Simulation summary

With HSE06, we obtain for Ca2HgPb (No. 225) (fixed Ca2HgGe cell) (remark: without LO-TO splitting) a top zone-centre optical mode of 195 1/cm. With HSE06, we obtain for Ba2MnTeO6 (Fm-3m) (remark: not the ground state; without LO-TO splitting) a top zone-centre optical mode of 715 1/cm. With r²SCAN+rVV10, we obtain for Se4WZn (No. 15) (remark: without LO-TO splitting) a top zone-centre optical mode of 280 1/cm. Calculations on Ir3PtSi4 (No. 123) with PET-OMAD-S (machine-learned potential) (remark: without LO-TO splitting) yield a top zone-centre optical mode of 429 1/cm. With HSE06+D3(BJ), we obtain for m-gallium monotelluride (remark: without LO-TO splitting) a top zone-centre optical mode of 294 1/cm. Measurements on it find a highest zone-centre phonon of 284 cm⁻¹ (Raman scattering). With optB88-vdW, we obtain for Ag4CaSb2 (No. 166) (remark: without LO-TO splitting) a top zone-centre optical mode of 153 1/cm. Calculations on 27R-carborundum (under uniaxial strain of +2% in the [0001] direction, other dimensions fixed) with r²SCAN (remark: without LO-TO splitting) yield a top zone-centre optical mode of 927 1/cm. In the lab, unstrained SiC (3C (zinc blende), F-43m) shows a highest zone-centre phonon of 797.5 cm⁻¹ (292 K, FTIR reflectance). Calculations on NiTa2O6 (C2/m) with PET-OMat-S (machine-learned potential) (remark: without LO-TO splitting) yield a top zone-centre optical mode of 838 1/cm. With optB86b-vdW, we obtain for dithallium sulfide (Tl2S) (No. 164) (fixed Tl2Se cell) (remark: without LO-TO splitting) a top zone-centre optical mode of 143 1/cm. With r²SCAN, we obtain for ordered AlP0.5Sb0.5 (No. 12) (remark: without LO-TO splitting) a top zone-centre optical mode of 316 1/cm. With PET-OMat-S (machine-learned potential), we obtain for GeMoY (No. 129) (fixed YTaGe cell) (remark: without LO-TO splitting) a top zone-centre optical mode of 222 1/cm. With r²SCAN, we obtain for MgO4Y2 (No. 74) (remark: without LO-TO splitting) a top zone-centre optical mode of 660 1/cm. With PET-OMat-S (machine-learned potential), we obtain for Hg4CdSe2Te3 (Imm2) (-1% biaxial strain in the (010) plane) (remark: without LO-TO splitting) a top zone-centre optical mode of 161 1/cm. With HSE06, we obtain for AsB2N (No. 115) (+1.5% equibiaxial strain in (001), other strain components zero) (remark: without LO-TO splitting) a top zone-centre optical mode of 866 1/cm. With r²SCAN+D3(BJ), we obtain for 3R-tantalum disulphide (No. 160) (-3% [0001] uniaxial strain) (remark: without LO-TO splitting) a top zone-centre optical mode of 413 1/cm. In experiments on unstrained TaS2 (2H, P63/mmc), the highest zone-centre phonon is 400 cm⁻¹ (Raman spectroscopy). With PET-MAD-S 1.6 (machine-learned potential), we obtain for In2TeS (R3m) (remark: without LO-TO splitting) a top zone-centre optical mode of 184 1/cm.